We ran HSE06 on a slab model of the (001) surface of Ca2CdO3 (about 10 Å thick ({110} on the underlying cubic axes), with Mg for the outermost Ca) and found that its VBM depth below vacuum is 5.3 eV. When the AuAlS2 (0 1 0) surface (P2/c, monoclinic) (3.5 Å film) is calculated with r²SCAN, the VBM depth below vacuum is 5.5 eV. We ran r²SCAN on the YMoN3 (1 1 0) surface (P2_1/m, monoclinic) (6.0 Å film) and found that its VBM depth below vacuum is 5.6 eV. As measured, SrTiO3 (cubic perovskite, Pm-3m) has an ionisation energy of 7.5 eV ((001) face, photoelectron spectroscopy). When the SrTiO3 (10-11) surface (R-3, rhombohedral) (13.3 Å film) is calculated with PBEsol+U, the VBM depth below vacuum is 4.4 eV.